In the lab, TaYO4 (C2/c) shows a band gap of 5.0 eV (transmittance).
Q: What does DFT (LDA) give for fergusonite TaYO4 (C2/c)?
A: The calculated smallest direct gap is 3.902 eV.

Task: estimate the PBE+SOC result for Ti3Pt3Ge2Si (P3m1) (+1% biaxial strain in the (0001) plane, other dimensions held).
Answer: calculated smallest direct gap 1.159 eV

Q: What does HSE06@PBE give for Nb3TaN4 (Pmm2) (+1.5% uniaxial strain along [010])?
A: The calculated smallest direct gap is 1.197 eV.

Q: What does DFT (LDA) give for Al3B5N8 (Cm)?
A: The calculated smallest direct gap is 2.601 eV.

Task: estimate the WC result for Sn2GeSiO8 (R3m).
Answer: calculated smallest direct gap 2.298 eV

Task: estimate the HSE03 result for a 2D sheet of Hf2SSe3.
Answer: calculated smallest direct gap 1.120 eV

Q: What does hybrid DFT (HSE06) give for a 2D sheet of SnZrS4?
A: The calculated smallest direct gap is 1.840 eV.

Q: What does DFT-PBE give for TiZrPb2O6 (Pmm2) (-0.75% uniaxial strain along [100])?
A: The calculated smallest direct gap is 2.251 eV.

In experiments on unstrained TaLiO3 (R3c), the smallest direct gap is 4.9 eV (298 K).
Q: What does PBE0@PBE give for LiNbO3-type TaLiO3 (+0.5% biaxial strain in the (0001) plane)?
A: The calculated smallest direct gap is 6.264 eV.

When unstrained HfSe2 (1T, P-3m1) is measured, the smallest direct gap is 2.02 eV (reflectivity).
Q: What does DFT (LDA) give for 1T-HfSe2 (+3% biaxial strain in the (0001) plane)?
A: The calculated smallest direct gap is 0.953 eV.

Task: estimate the HSE06@PBE result for Mo4S7Se (Pm) (-4.5% biaxial strain in the (001) plane, other dimensions held).
Answer: calculated smallest direct gap 1.443 eV

Task: estimate the DFT (LDA) result for InGa2N3 (Immm).
Answer: calculated smallest direct gap 0.159 eV

Experiment gives unstrained TiSrO3 (cubic perovskite, Pm-3m) a smallest direct gap of 3.75 eV.
Task: estimate the GW (G0W0@PBE) result for cubic perovskite TiSrO3 (+0.5% biaxial strain in the (001) plane).
Answer: calculated smallest direct gap 3.515 eV

Q: What does optB88-vdW give for AlInYN3 (I4mm)?
A: The calculated smallest direct gap is 1.088 eV.

Task: estimate the HSE06@PBE result for In5Y3N8 (Cmm2) (-1.2% biaxial strain in the (001) plane).
Answer: calculated smallest direct gap 2.228 eV

Experimentally, unstrained CdSnO3 (Pnma) has a band gap of 3.0 eV (powder).
Q: What does DFT (r2SCAN) give for CdSnO3 (C2/m) (+2.4% uniaxial strain along [010])?
A: The calculated smallest direct gap is 1.308 eV.

Experiment gives unstrained SiC (cubic, F-43m) a smallest direct gap of 6.0 eV (300 K).
Task: estimate the HSE06@PBE result for 4H-SiC (P63mc) (-3% biaxial strain in the (0001) plane).
Answer: calculated smallest direct gap 4.294 eV

Task: estimate the GW (G0W0@PBE) result for HfSiO4 (Cmmm) (+2.4% biaxial strain in the (001) plane).
Answer: calculated smallest direct gap 3.503 eV

Task: estimate the hybrid DFT (HSE06) result for a 2D sheet of MoWS4.
Answer: calculated smallest direct gap 2.237 eV

Q: What does hybrid DFT (HSE06) give for hexagonal WSi2 (P6_222)?
A: The calculated smallest direct gap is 1.142 eV.

Task: estimate the PBEsol+U result for TiCa2GeO6 (R3).
Answer: calculated smallest direct gap 3.372 eV

Task: estimate the rev-vdW-DF2 result for MoWTe4 (P-6m2).
Answer: calculated smallest direct gap 0.924 eV

Q: What does HSE06@PBE give for Zn3Cd2Mg3O8 (P3m1)?
A: The calculated smallest direct gap is 2.183 eV.

Task: estimate the DFT (r2SCAN) result for SnK2CSiO7 (P2_1/m).
Answer: calculated smallest direct gap 3.981 eV